Computed values

According to PBE, BaSeS (Cc, monoclinic) (remark: doubtful) has an ε(0) of 11.8.
At the PBE level, a sheet of PtSeTe (P3m1) (1 layer) (remark: doubtful: it includes the strain energy of another functional's geometry) shows a formation energy of -0.34 eV per atom.
At the PBEsol level, neutral Co on the Si site (next to 4 Ni) in Ni₃CoSi₈ (Pmmm, orthorhombic) (24-atom supercell) shows a mean density of states in a window of roughly ±0.4 eV centred on EF of 0.370 states/eV per atom.
According to r2SCAN, a neutral Ti-site vacancy in A15 IrTi₃ (Ti-rich limit, 32-atom supercell) has a formation enthalpy of 2.37 eV.
At the LDA level, the (100) surface of YRh2Si2 (I4/mmm) (6.0 Å film) shows a calculated energy band gap of 0.00 eV.
According to PBEsol, delafossite CuYO₂(112̄0) surface (R3̄m, rhombohedral) (thickness t = 7.0 Å) has an average distance from each atom to its closest neighbor of 1.887 Å, a film thickness measured between the outermost atomic centers of 5.129 Å and a closest atom–atom distance of 1.791 Å.
According to PBE+D3(BJ), a sheet of SnSSe (P3m1) (4 layers) (remark: doubtful) has a conduction band minimum below the vacuum level of 5.55 eV.
According to PBE, a neutral In-site vacancy (site 3 of 3) in Al₂In₃ScN₆ (P3m1, trigonal) (36-atom supercell, elemental reference states) (remark: doubtful: it includes the strain energy of another functional's geometry) has a formation enthalpy of 5.82 eV.
According to r2SCAN, magnesium diboride (Cmmm, orthorhombic) has a cell volume per atom of 9.5 Å^3/atom. In experiments on MgB2 (P6/mmm), the volume is 9.68 Å³/atom (diffraction).
According to PBE, Ga₂CS (P3m1, trigonal) (+2% biaxial strain in the (0001) plane, indexed on the ordered cell) has a unit cell dimension a of 3.607 Å and a cell parameter along the c axis of 6.189 Å.
According to vdW-DF-cx, a freestanding sheet of WSSe (P3m1, trigonal) (N = 4 layers) (remark: doubtful) has a conduction band minimum below the vacuum level of 4.50 eV.
At the PBEsol level, IrK₄O₄ (I4/m, tetragonal) shows a unit cell dimension a of 7.808 Å and a cell parameter along the c axis of 5.333 Å.
According to RPBE, a neutral In-on-Al antisite (site 2 of 3) in InAl3O6 (Cm) (30-atom cell, from the pure elements) (remark: doubtful: it includes the strain energy of another functional's geometry) has a formation enthalpy of 4.26 eV.
At the PBEsol level, Ge on the Si site (next to 4 Pd, 4 Si and 3 Ti) in PdTiSi₂ (Pmn2₁, orthorhombic) (substitution level 1/16) shows a unit cell dimension a of 3.917 Å, a lattice constant b of 5.743 Å, a cell parameter along the c axis of 5.053 Å, a mean dopant-site bond length (CN = 11) of 2.698 Å and a relative change in volume per atom of 0.673 %.
According to LDA, a neutral Pd-site vacancy in PdPt₂IrSi₄ (Pm, monoclinic) ((001) biaxial strain ε = +2% (indexed on the ordered crystal's axes), 32 atoms per cell) has a mean density of states in a window of roughly ±0.4 eV centred on EF of 0.260 states/eV per atom.
At the HSE06 level, ordered Sn₀.₂₅Si₀.₇₅C (Amm2, orthorhombic) shows a calculated width of the largest electronic gap close to EF of 1.642 eV and a calculated HOMO-LUMO gap of 1.642 eV.
According to PW91, neutral Sb on the Te site (3-fold site) in a sheet of antimony tritelluride (-2% in-plane biaxial strain, 45-atom supercell, Sb-rich conditions) (remark: doubtful: it includes the strain energy of another functional's geometry) has a formation enthalpy of 0.66 eV.
At the HSE06@PBE level, W₂CaBaO₈ (I4̄, tetragonal) shows a calculated energy band gap of 6.09 eV.
At the PBE level, m-hafnium dioxide(010) surface (thickness t = 10.4 Å) (remark: doubtful: it includes the strain energy of another functional's geometry) shows a surface energy σ of 2.54 J/m².
At the PET-OMat-S (machine-learned potential) level, ZnCdSSe (P3m1, trigonal) shows a formation energy of -0.64 eV per atom.
At the LDA level, Cs2AgInCl6 double perovskite (Fm-3m) shows a formation energy of -1.82 eV per atom.
At the revPBE level, Al₂CuNi(110) surface (P4/mmm, tetragonal) (thickness t = 8.3 Å) shows a mean density of states in a window of roughly ±0.2 eV centred on EF of 0.378 states/eV per atom.
At the PBEsol level, SnGeSi(001) surface (C2/m, monoclinic) (10.6 Å thick hydrogen-passivated film) shows a conduction band minimum below the vacuum level of 3.85 eV.
According to PBE, zinc silicon nitride(112̄0) surface (R3m, rhombohedral) (thickness t = 6.1 Å) has a conduction band minimum below the vacuum level of 4.24 eV.